Simulation summary

- triclinic Sn₃Ge₃Cl₁₆ (P1), +3% strain applied along the [100] axis: r2SCAN+rVV10 conduction-band effective mass 1.40 m_e
- TiTaO4 (I41/a), at 20 GPa: r²SCAN density of electronic states g(E) within roughly 0.4 eV on either side of the Fermi level 0.415 states/eV per atom, spin polarization P close to the Fermi level 72.85 %, maximum local spin moment 0.791 Bohr magnetons
- indium monoselenide, atomically thin sheet, uniaxial strain εxx = -0.8%, x ∥ shortest lattice vector: PBE0@PBE calculated min. direct gap 2.996 eV
- cubic Rh₇Si (Fm3̄m): GGA-PBEsol density of electronic states g(E) within roughly 0.2 eV on either side of the Fermi level 0.938 states/eV per atom, modulus of rigidity (Hill average) 153.6 GPa, modulus of elasticity (Hill average) 391.1 GPa, elastic stiffness constant C11 428.8 GPa, elastic stiffness constant C12 215.8 GPa, elastic stiffness constant C44 196.4 GPa
- orthorhombic Pd₃Au (Cmmm), under 1.5 GPa: MS2 density of electronic states g(E) within roughly 0.2 eV on either side of the Fermi level 1.434 states/eV per atom, average Fermi velocity 2.796 10⁵ m/s
- orthorhombic Co₅Ag₃ (Pmm2): PBEsol+DMFT maximum PM-phase persistent d-shell moment 1.551 Bohr magnetons, largest instantaneous d-electron local moment 1.821 Bohr magnetons, quasiparticle mass enhancement 4.495
- monoclinic Zn₄Cd₃SSe₆ (Cm), +1.5% strain applied along the [010] axis: Stillinger-Weber (force field) energy difference ΔE with respect to the unstrained lattice 1.544 meV atom⁻¹, axial stress under uniaxial loading (tensile positive) 1.374 GPa
- C6H10INO2 (P-1), at 2 GPa: r2SCAN+rVV10 (remark: doubtful) conduction-band effective mass 2.94 m_e
- Mn2Al3Ga3 (C222): HSE density of electronic states g(E) within roughly 0.2 eV on either side of the Fermi level 0.358 states/eV per atom, spin polarization P close to the Fermi level -17.38 %, maximum local spin moment 4.094 Bohr magnetons
- Cu2CdSiS4 (I-42m): BLYP hole eff. mass (directional harmonic avg.) 0.488 m_e
- CsRbSnF6 (P312): HSE ρ_calc 3.439 g/cc, nearest-neighbor distance averaged over all atoms 2.194 Å, unit-cell parameter a 6.631 Å, c lattice constant 5.718 Å, average distance from the Rb site to its 6 nearest neighbors 2.781 Å
- monoclinic LuS₂ (P2₁/c): r2SCAN-L calculated min. direct gap 1.639 eV
- tetragonal Co₃YPu₄ (I4/mcm): SevenNet-0 (machine-learned potential) (remark: doubtful: it relaxed to a cell whose proportions differ from the given one's by over 8%) formation energy per atom 0.11 eV atom⁻¹
- rhombohedral Cu₅AgNi (R3m), +2% isotropic strain within the (0001) plane: r²SCAN volume 12.5 Å³ per atom
- cubic InPd₂Ce (Fm3̄m): AM05 density of electronic states g(E) within roughly 0.2 eV on either side of the Fermi level 1.767 states/eV per atom, average Fermi velocity 2.085 10⁵ m/s, spin polarization P close to the Fermi level 39.81 %, maximum local spin moment 0.401 Bohr magnetons [measured: InPd2Ce (P63/mmc): ordered moment = 0.11 μB (for Ce, In NMR and NQR in the antiferromagnetic state)]
- monoclinic C₈H₁₈N₂O₄ (C2/m): rVV10 (remark: doubtful) hole eff. mass (directional harmonic avg.) 4.154 m_e